SiGe9 in I-4m2 by optPBE-vdW -> formation enthalpy 0.01 eV per atom
Zr3Sn in Pmmn by hybrid DFT (HSE06) (remark: doubtful: it includes the strain energy of another functional's geometry) -> formation enthalpy -0.39 eV per atom
ScPd2Ga in P4/mmm by optB88-vdW -> formation enthalpy -0.77 eV per atom
Li3SbSe4 in I-42m by DFT-PBEsol -> formation enthalpy -0.73 eV per atom
KNaHgF6 in P312 by SOGGA -> formation enthalpy -1.71 eV per atom
Ir3Si in I4/mcm by RPA@r2SCAN (remark: doubtful: it includes the strain energy of another functional's geometry) -> formation enthalpy -0.36 eV per atom [lab value: formation enthalpy -36.7 kcal/mol, or -0.398 eV/atom (298 K)]
HfWTi2C4 in R3m by PET-OMAD-S (machine-learned potential) -> formation enthalpy -0.73 eV per atom
Nb4Mo3Pt in Pmmm by OFR2 -> formation enthalpy -0.24 eV per atom
Rb2PdCdHgCl8 in Cm by PET-OMat-S (machine-learned potential) -> formation enthalpy -1.30 eV per atom
MgPbF6 in R-3 by DFT (r2SCAN) -> formation enthalpy -2.76 eV per atom
Cu3Sb in P6_3/mmc by DFT-PBEsol -> formation enthalpy 0.06 eV per atom [lab value: Cu3Sb (phase not stated): formation enthalpy -2.5 kcal/mol (298 K)]
Zn2Y in P6/mmm by DFT (LDA) -> formation enthalpy -0.42 eV per atom [lab value: Zn2Y (Imma): formation enthalpy -143.8 kJ/mol (powder, 298 K, zinc vapour pressure by dew point)]
Ta2Fe2Ir3Rh in Fmmm by AM05 (remark: doubtful: it includes the strain energy of another functional's geometry) -> formation enthalpy -0.44 eV per atom
Ga2Al2P3Sb in Amm2 by PBEsol+D3(BJ) (remark: doubtful: it includes the strain energy of another functional's geometry) -> formation enthalpy -0.27 eV per atom
TaRuNiCu in Pmmm by DFT (r2SCAN) -> formation enthalpy -0.22 eV per atom
SrAgPt2Sn in I-4m2 by PET-MAD-S 1.6 (machine-learned potential) -> formation enthalpy -0.62 eV per atom